Task: estimate the hybrid DFT (HSE06) result for W4Ba11O23 (P1, No. 1).
Answer: calculated least direct gap 4.66 eV, calculated band gap with spin-orbit coupling 4.62 eV, density 6.64 g/cm³ and energy above competing phases -6 meV/atom

Q: What does hybrid DFT (HSE06) give for ZrNBr (R-3m)?
A: The calculated least direct gap is 3.06 eV and the calculated band gap with spin-orbit coupling is 2.34 eV.

Q: What does hybrid DFT (HSE06) give for cristobalite-type boron arsenate (I-4, No. 82)?
A: The calculated least direct gap is 7.26 eV.

Task: estimate the DFT (r2SCAN) result for PdCuO2 (Pmna, No. 53).
Answer: calculated least direct gap 1.09 eV

Task: estimate the HSEsol result for Rb3Nb(O2)4 (rubidium tetraperoxoniobate) (I-42m, No. 121).
Answer: calculated least direct gap 4.79 eV, density 4.04 g/cm³ and energy above competing phases 68 meV/atom

Task: estimate the hybrid DFT (HSE06) result for CuGa5Se8 (C2).
Answer: calculated least direct gap 1.35 eV and calculated band gap with spin-orbit coupling 1.30 eV

Q: What does hybrid DFT (HSE06) give for LaBN2 (P-1, No. 2)?
A: The calculated least direct gap is 3.42 eV, the calculated band gap with spin-orbit coupling is 3.26 eV, the density is 5.84 g/cm³ and the energy above competing phases is -13 meV/atom.

Task: estimate the r2SCAN+rVV10 result for Al2Ag2SeS3 (C2, No. 5).
Answer: calculated least direct gap 2.30 eV

Task: estimate the DFT (r2SCAN) result for CdAg2SiTeS3 (Cm, No. 8).
Answer: calculated least direct gap 1.16 eV

Task: estimate the hybrid DFT (HSE06) result for CdSr3O4 (Pm-3m, No. 221).
Answer: calculated least direct gap 2.13 eV

Task: estimate the hybrid DFT (HSE06) result for CuRhS2O8 (C2/m, No. 12).
Answer: calculated least direct gap 2.13 eV, calculated band gap with spin-orbit coupling 2.08 eV, density 3.76 g/cm³ and energy above competing phases 36 meV/atom

Q: What does hybrid DFT (HSE06) give for CsC2N5 (C2/c, No. 15)?
A: The calculated least direct gap is 5.59 eV.

Task: estimate the hybrid DFT (HSE06) result for Ba3BO3P (P63/mmc, No. 194).
Answer: calculated least direct gap 2.52 eV

Q: What does DFT (r2SCAN) give for Nb2VO6 (P42/mnm)?
A: The calculated least direct gap is 0.16 eV.

Task: estimate the hybrid DFT (HSE06) result for ZnPrAsO (P4/nmm, No. 129) (remark: 4f levels left out).
Answer: calculated least direct gap 1.51 eV and calculated band gap with spin-orbit coupling 1.40 eV
As measured, it has a band gap of 1.9 eV (optical).

Q: What does hybrid DFT (HSE06) give for ScBiSe3 (Pnma, No. 62)?
A: The calculated least direct gap is 1.78 eV.

Task: estimate the hybrid DFT (HSE06) result for Ti2In2O7 (C2/m, No. 12).
Answer: calculated least direct gap 4.93 eV and calculated band gap with spin-orbit coupling 4.90 eV

Task: estimate the r2SCAN+rVV10 result for GeAsSe (Pnna, No. 52).
Answer: calculated least direct gap 1.90 eV

Task: estimate the HSE06+D3 result for Bi2WO10Te2 (C2/c, No. 15).
Answer: calculated least direct gap 4.08 eV, calculated band gap with spin-orbit coupling 3.66 eV, density 8.02 g/cm³ and energy above competing phases -13 meV/atom

Task: estimate the hybrid DFT (HSE06) result for In8RhP7F48 (P1, No. 1).
Answer: calculated least direct gap 1.97 eV

Task: estimate the hybrid DFT (HSE06) result for As2TeSe2 (C2/m, No. 12).
Answer: calculated least direct gap 0.94 eV and calculated band gap with spin-orbit coupling 0.70 eV
When As2TeSe2 (amorphous) is measured, the optical gap is 1.0 eV (298 K, photon energy where absorption coefficient is about 8 cm-1, optical transmission).

Q: What does hybrid DFT (HSE06) give for Al2Ag2TeSe3 (C2, No. 5)?
A: The calculated least direct gap is 2.20 eV.

Task: estimate the hybrid DFT (HSE06) result for InNa3S3 (C2/c, No. 15).
Answer: calculated least direct gap 3.36 eV and calculated band gap with spin-orbit coupling 3.35 eV

Task: estimate the hybrid DFT (HSE06) result for CuAgSe2 (P42/ncm, No. 138).
Answer: calculated least direct gap 1.63 eV and calculated band gap with spin-orbit coupling 0.81 eV